Computed values

Task: estimate the HSE06+D3 result for dilithium telluride (space group P6₃/mmc).
Answer: atomic volume 20.7 A^3/atom
In the lab, Li2Te (Fm-3m) shows a volume of 22.93 Å³/atom (diffraction).

Q: What does r2SCAN give for InPtLi₂ (space group P6₃/mmc)?
A: The atomic volume is 17.6 A^3/atom.

Task: estimate the r²SCAN+rVV10 result for Sn₂Mg₇Sb₂ (space group R3̄m).
Answer: atomic volume 25.7 A^3/atom

Q: What does r²SCAN+rVV10 give for tantalum oxide trifluoride (space group I4/m)?
A: The atomic volume is 13.3 A^3/atom.

Q: What does r²SCAN+U give for WMoO4 (space group P-6m2)?
A: The atomic volume is 11.9 A^3/atom.

Task: estimate the r2SCAN result for Sn₂CdHgSr₄ (space group R3̄m).
Answer: atomic volume 32.8 A^3/atom

Q: What does r2SCAN give for Li5MgAg5Sb4 (space group Pm)?
A: The atomic volume is 19.7 A^3/atom.

Q: What does r2SCAN give for InNi₂As (space group Pmmn)?
A: The atomic volume is 15.4 A^3/atom.

Q: What does r2SCAN give for HgBa₂O₄ (space group I4/mmm)?
A: The atomic volume is 17.2 A^3/atom.

Q: What does HSE06 give for VRhIn₂Zn₂O₉ (space group C2/m)?
A: The atomic volume is 12.2 A^3/atom.

Task: estimate the r²SCAN+rVV10 result for AlInTe₂ (space group I4̄2d).
Answer: atomic volume 32.9 A^3/atom

Q: What does r²SCAN+rVV10 give for HgIn (space group R-3m)?
A: The atomic volume is 24.9 A^3/atom.
Experimentally, it has a volume of 24.34 Å³/atom (diffraction).